First-principles data

| compound | space group | case | functional | result | measured |
|---|---|---|---|---|---|
| P-phase NaNbO3 | Pbcm | - | HSE06 | computed direct band gap 3.87 eV; computed energy gap including spin-orbit interaction 3.85 eV | smallest direct gap = 4.45 eV (295 K, spectroscopic ellipsometry), band gap = 3.3 eV (perovskite) |
| barium tungsten phosphide BaW<sub>2</sub>P<sub>2</sub> | I4/mmm | - | r2SCAN | Fermi-level density of states g(E<sub>F</sub>) in the presence of SOC 0.38 per eV per atom | - |
| CoSb2O6 | P321 | - | HSE06 | computed electronic band gap 1.00 eV | CoSb2O6 (P42/mnm): optical gap = 1.82 eV (powder, UV-visible spectroscopy) |
| Ni2IrSn4 | C2/m | - | r2SCAN | unscreened free-electron (Drude) plasma energy 4.87 eV; lowest principal unscreened plasma frequency 3.38 eV; lowest bulk plasmon energy 15.50 eV; solar absorptance of an opaque sample 44 %; luminous transmittance of a 10 nm thick film 25 %; width of the photon-energy range with hyperbolic dispersion 0.00 eV | - |
| Sc<sub>3</sub>Ni<sub>4</sub>B<sub>4</sub>C<sub>3</sub> | I4/mmm | - | r2SCAN | intensity reflection coefficient at 450 nm 45 %; intensity reflection coefficient at 550 nm 51 %; intensity reflection coefficient at 633 nm 50 %; intensity reflection coefficient at 650 nm 51 % | - |
| Y<sub>2</sub>MgCBi | P4/mmm | - | r2SCAN | ⟨ε<sub>2</sub>^inter⟩ (800–2500 nm) 11 | - |
| rubidium technetium oxide RbTcO<sub>3</sub> | P-1 | - | r2SCAN | absolute value of the nuclear quadrupole coupling constant of technetium 24.9 MHz; highest pure quadrupole resonance frequency of technetium 3.87 MHz | - |
| Nb5Ge3 | I4/mcm | - | r2SCAN | intensity reflection coefficient at 450 nm 50 %; intensity reflection coefficient at 550 nm 52 %; intensity reflection coefficient at 633 nm 56 %; intensity reflection coefficient at 650 nm 56 % | - |
| CaRhGa<sub>5</sub> intermetallic | P4/mmm | - | r2SCAN | ε<sub>2</sub> at 3 eV excluding the intraband (Drude) term 13; ε<sub>2</sub> at 5 eV excluding the intraband (Drude) term 6.3 | - |
| C<sub>9</sub>H<sub>6</sub>N<sub>2</sub>O | P-1 | - | r²SCAN+rVV10 | average atomic basin volume of carbon from Bader analysis 10.1 Å3; average atomic basin volume of hydrogen from Bader analysis 6.0 Å3; average atomic basin volume of oxygen from Bader analysis 14.0 Å3; average atomic basin volume of nitrogen from Bader analysis 23.0 Å3 | - |
| Sr4GeN4 | P21/c | - | r2SCAN | electron mass parallel to the c-axis 0.28 m_e; electron effective mass along [010] 0.37 m_e; electron effective mass m* parallel to the reciprocal axis a* 0.39 m_e | - |
| Fe2OF3 | Amm2 | - | r²SCAN+U | elastic stiffness constant C<sub>11</sub> 226 GPa; elastic stiffness constant C<sub>12</sub> 112 GPa; elastic stiffness constant C<sub>13</sub> 95.2 GPa; elastic stiffness constant C<sub>22</sub> 220 GPa; elastic stiffness constant C<sub>23</sub> 44.7 GPa; elastic stiffness constant C<sub>33</sub> 261 GPa | - |
| Th<sub>2</sub>H<sub>2</sub>SeS<sub>2</sub> | R-3m | - | r²SCAN+rVV10 shifted to the HSE06 gap | photon energy at which the direct absorption coefficient reaches 1 μm⁻¹ 3.60 eV; computed absorption edge offset above E<sub>g</sub> 0.08 eV; photon energy at which the direct absorption coefficient reaches 10 μm⁻¹ 3.92 eV; direct contribution to the absorption coefficient at 589 nm 0.00 per μm; ideal solar cell efficiency η (thickness L = 0.5 μm, direct absorption) 0.9 % | - |
| Li3In2 | R-3m | - | r2SCAN | elastic stiffness constant C<sub>11</sub> 86.5 GPa; elastic stiffness constant C<sub>12</sub> 16.5 GPa; elastic stiffness constant C<sub>13</sub> 5.1 GPa; elastic stiffness constant C<sub>33</sub> 81.6 GPa; elastic stiffness constant C<sub>44</sub> 22.5 GPa; elastic stiffness constant C<sub>14</sub> -16.4 GPa | - |
| Li<sub>4</sub>FeSi<sub>2</sub>O<sub>7</sub> | Cc | - | r²SCAN+U | spontaneous magnetization 0.33 T | - |
| Rb2MoO2F4 | Cmc21 | - | r2SCAN | electron occupation of the 2p subshell per fluorine atom 5.6; centre of gravity of the occupied F 2p states with respect to the top of the valence band -2.22 eV | - |
| C<sub>4</sub>H<sub>7</sub>KO<sub>6</sub> | Cc | - | r²SCAN+rVV10 shifted to the HSE06 gap | long-wavelength refractive index 1.55; high-frequency dielectric constant ε<sub>∞</sub> 2.39; n at 589 nm 1.56; Δn(λ → ∞) 0.036; birefringence Δn at 589 nm 0.038; Abbe number (ν<sub>d</sub>) 65 | - |
| Ti6TaMo2 | C2/m | - | r2SCAN | elastic stiffness constant C<sub>44</sub> 59.9 GPa; elastic stiffness constant C<sub>55</sub> 50.5 GPa; elastic stiffness constant C<sub>66</sub> 52.0 GPa; elastic stiffness constant C<sub>15</sub> -0.2 GPa; elastic stiffness constant C<sub>25</sub> 2.7 GPa; elastic stiffness constant C<sub>35</sub> 7.5 GPa | - |
| Y5HgSe4 | I4/m | - | r²SCAN+rVV10 | N(E<sub>F</sub>) 0.32 per eV per atom | - |
| boron thiophosphate | I222 | - | r²SCAN+rVV10 | elastic stiffness constant C<sub>11</sub> 178 GPa; elastic stiffness constant C<sub>12</sub> -1.7 GPa; elastic stiffness constant C<sub>13</sub> 6.1 GPa; elastic stiffness constant C<sub>22</sub> 15.7 GPa; elastic stiffness constant C<sub>23</sub> 11.6 GPa; elastic stiffness constant C<sub>33</sub> 15.1 GPa | - |
| MgFeGa<sub>4</sub> intermetallic | Pmma | - | r2SCAN | N(E<sub>F</sub>) 0.24 per eV per atom | - |
| Cu<sub>4</sub>Au<sub>3</sub>Zn<sub>2</sub> intermetallic | P-1 | - | r2SCAN | computed electronic band gap 0.00 eV | - |
| CsBiGeS<sub>4</sub> | P2<sub>1</sub>/c | - | r²SCAN+rVV10 | B/G ratio 1.58; longitudinal wave speed c<sub>L</sub> 2.90 km s⁻¹; transverse sound velocity 1.70 km s⁻¹; average acoustic velocity 1.89 km s⁻¹; Debye temperature θ<sub>D</sub> 184 K; minimum lattice thermal conductivity 0.38 W/m·K | - |
| EuB3O6 | C2/c | 151Eu Mössbauer spectrum | r2SCAN | Eu isomer shift relative to EuF<sub>3</sub> 0.8 mm/s | - |